DFT results

With MS2, we obtain for CaHgGe in P63/mmc (remark: doubtful: it includes the strain energy of another functional's geometry) an E_f of -0.50 eV per atom.
Calculations on Hf3Zr3Ge2N in P31m (1 + 1 superlattice) with LDA (remark: doubtful: it includes the strain energy of another functional's geometry) yield an E_f of -0.60 eV per atom.
With PET-MAD-S 1.6 (machine-learned potential), we obtain for MgHfZr in P21/m (2 + 2 superlattice) an E_f of 0.06 eV per atom.
With HSE06, we obtain for CuInSe2 in P-4m2 an E_f of -0.59 eV per atom. As measured, CuInSe2 (I-42d) has a formation enthalpy of -200 kJ/mol.
With PBEsol, we obtain for La2CoNi in P-6m2 (SL with (m, n) = (2, 2)) an E_f of -0.18 eV per atom.
Calculations on Sc4RuAg2Ga in R-3m with r2SCAN yield an E_f of -0.50 eV per atom.
With r2SCAN, we obtain for MnAsTe2 in R-3m (SL with (m, n) = (1, 1)) (remark: doubtful: it includes the strain energy of another functional's geometry) an E_f of -0.02 eV per atom.
With PBEsol, we obtain for ordered ReAl0.5Ga0.5Si in P21/m (SL with (m, n) = (2, 2)) an E_f of -0.44 eV per atom.
With r2SCAN+rVV10, we obtain for Ba2La4FeCo in R3m (SL with (m, n) = (1, 1)) an E_f of 0.22 eV per atom.
With PBEsol, we obtain for Nb3S in Pm-3n an E_f of -0.28 eV per atom.
Calculations on Pt6SnPb in Fm-3m (SL with (m, n) = (1, 1)) with PET-OMat-S (machine-learned potential) yield an E_f of -0.22 eV per atom.
Calculations on Ti2Sb in P63/mmc with PBEsol yield an E_f of -0.43 eV per atom.
With r2SCAN, we obtain for Hf3Nb3Sn2 in R-3 (SL with (m, n) = (2, 2)) an E_f of -0.24 eV per atom.
Calculations on ordered YSn0.5Ge0.5 in C2/m (SL with (m, n) = (2, 2)) with PBEsol yield an E_f of -0.90 eV per atom.
With AM05, we obtain for C11b Cr2Al in I4/mmm an E_f of -0.12 eV per atom. When it is measured, the formation enthalpy is -32.7 kJ/mol (C11).
Calculations on ordered LiTa0.5Nb0.5FeSn in P-4m2 (SL with (m, n) = (1, 1)) with LDA (remark: doubtful: it includes the strain energy of another functional's geometry) yield an E_f of -0.32 eV per atom.
Calculations on LaPtGe2 in Cmcm with HSE06 yield an E_f of -1.07 eV per atom.
Calculations on Ag2In2SeSTe2 in R3m (1 + 1 superlattice) with r2SCAN yield an E_f of -0.34 eV per atom.
With r2SCAN, we obtain for GaBiAl2O6 in R3 (SL with (m, n) = (1, 1)) an E_f of -2.41 eV per atom.
Calculations on AgLaPd2Al2 in P-3m1 with HSE06 yield an E_f of -0.79 eV per atom.
Calculations on CuAl2Ru2 in P2/c (2 + 2 superlattice) with PET-OMAD-S (machine-learned potential) yield an E_f of -0.22 eV per atom.
Calculations on LaCoCuSi2 in P4/nmm with OFR2 (remark: doubtful: it includes the strain energy of another functional's geometry) yield an E_f of -0.63 eV per atom.
With SCAN, we obtain for B11 TiAg in P4/nmm (remark: doubtful: it includes the strain energy of another functional's geometry) an E_f of -0.09 eV per atom. Experimentally, TiAg (P4/nmm) has a formation enthalpy of -3.199 kJ/mol (powder, direct synthesis calorimetry).
With r2SCAN, we obtain for MgSe in P42/mnm an E_f of -1.45 eV per atom. Measurements on MgSe (NaCl type (B1), Fm-3m) find a formation enthalpy of -272 kJ/mol (298 K).